Calculated properties

- orthorhombic copper germanate: r2SCAN+U+rVV10 calculated direct gap Eg^dir 2.66 eV, calculated band gap including spin-orbit coupling 2.43 eV; vs observed: optical gap = 3.5 eV (roughly, at an unstated temperature, from the absorption edge); CuGeO3 (dehydrated dioptase type, R-3): band gap = 3.47 eV (powder, 300 K, UV-VIS reflectance)
- calciotantite (CaTa4O11): HSE calculated direct gap Eg^dir 5.22 eV; vs observed: band gap = 4.4 eV (powder)
- Tl6CdBr8 (thallium cadmium bromide) in Fm-3m: HSE calculated direct gap Eg^dir 2.92 eV
- Cu3AsSe2S2 in C2: HSE calculated direct gap Eg^dir 0.41 eV, calculated band gap including spin-orbit coupling 0.27 eV